First-principles data

Pd in Fm-3m, #225
functional: EAM (force field)
mean atomic volume: 14.7 Å^3/atom
experimental value: volume = 14.71 Å³/atom (diffraction)

Mg3Pd3As4 in P-43m
functional: MACE-MPA-0 (machine-learned potential)
mean atomic volume: 21.5 Å^3/atom

CrO8RbW2 in P-3m1, #164
functional: PBE+U
mean atomic volume: 18.9 Å^3/atom

Cr2K3LiO8 in P-3m1, #164
functional: PBE
lowest zone-centre optic mode frequency (negative when imaginary): 26.24 cm⁻¹

Ge-II
functional: PET-OMat-S (machine-learned potential)
mean atomic volume: 19.3 Å^3/atom
experimental value: Ge (Fd-3m): volume = 22.63 Å³/atom (diffraction)

CoGeO4Zn in Pnma, #62
functional: PBE+U
maximum local spin moment: 2.740 μB

MnOPdSe in Pm, #6, using the CrPdOSe cell parameters
functional: LDA
mean nearest-neighbour distance: 2.054 Å
average distance from the Mn site to its 3 nearest neighbors: 1.928 Å

ZrN in F-43m
functional: r2SCAN
calculated VBM–CBM gap: 0.00 eV
experimental value: ZrN (NaCl type, Fm-3m): band gap = 0 eV (a metal, no gap)

C3Ge3Nb2Si4 in P3m1, #156
functional: PBE
electronic density of states near the Fermi level (within about 0.4 eV): 0.306 states/eV per atom

MoRu2 in Fd-3m, #227
functional: rev-vdW-DF2
electronic density of states near the Fermi level (within about 0.2 eV): 1.392 states/eV per atom

Al2RhRu in P4/mmm, #123
functional: PBEsol
Debye temperature from elastic constants: 544.6 K

Bi in Im-3m, #229
functional: PBE+D3(BJ)
remark: doubtful: it includes the strain energy of another functional's geometry
relative total energy (Cmce phase taken as zero): 41.82 meV/atom

Mg3SeTe2 in P3m1, #156
functional: LDA
C13: 29.32 GPa
C33: 67.02 GPa
C44: 11.33 GPa
polycrystalline Poisson's ratio ν (Hill average): 0.356
speed of sound (longitudinal, polycrystalline): 4.022 km/s
transverse elastic wave velocity in the polycrystal: 1.904 km/s

Al4LaTi in P6/mmm, #191, under uniaxial strain of +1.5% in the [11-20] direction
functional: PET-MAD-S 1.6 (machine-learned potential)
mean atomic volume: 20.5 Å^3/atom

CrNiO4 in Cmcm, #63, under uniaxial strain of +1% in the [100] direction, other dimensions fixed
functional: PBE
magnetic moment per atom: 0.33 μB per atom

O6Si2Sn in C2/c, #15
functional: PBEsol
remark: doubtful
reciprocal of the direction-averaged inverse hole effective mass: 3.581 m₀

wurtzite GaN in P63mc
functional: PW91
reciprocal of the direction-averaged inverse hole effective mass: 0.382 m₀
experimental value: hole mass = 0.6 m_e (density-of-states)

CuIn2Al3O8 in Cm
functional: r2SCAN
remark: doubtful: it includes the strain energy of another functional's geometry
formation energy from the elements: -2.36 eV/atom

Al2GaP3 in P3m1, #156, using the GaAl2As3 cell parameters
functional: HSE06@PBE
calculated VBM–CBM gap: 2.24 eV

wurtzite CdTe, under uniaxial strain of +1% in the [1-100] direction
functional: SCAN
reciprocal of the direction-averaged inverse hole effective mass: 0.215 m₀
experimental value: unstrained CdTe (F-43m): hole mass = 0.72 mₑ (of the heavy hole)

BaHf2O6Sr in P4/mmm, #123
functional: LDA
formation energy from the elements: -3.78 eV/atom

CdO3Zn2 in Imm2, #44, (001) in-plane biaxial strain of +1.5%
functional: PET-MAD-S 1.6 (machine-learned potential)
lowest zone-centre optic mode frequency (negative when imaginary): 85.67 cm⁻¹

zinc-blende HgTe, at 3 GPa
functional: PBE
lattice parameter a: 6.487 Å
density: 7.985 g/cc
mean nearest-neighbour distance: 2.809 Å
shortest bond length from Hg to its first coordination sphere: 2.809 Å
largest Hg–ligand distance in the first coordination shell: 2.809 Å
ΔV/V0: -6.923 %
experimental value: HgTe (sphalerite, F-43m) at ambient pressure: a = 6.429 Å (298 K); HgTe (zincblende, F-43m) at ambient pressure: density = 8.21 g/cm³

S3SeTaW in Pm, #6
functional: LAK
electronic density of states near the Fermi level (within about 0.4 eV): 0.370 states/eV per atom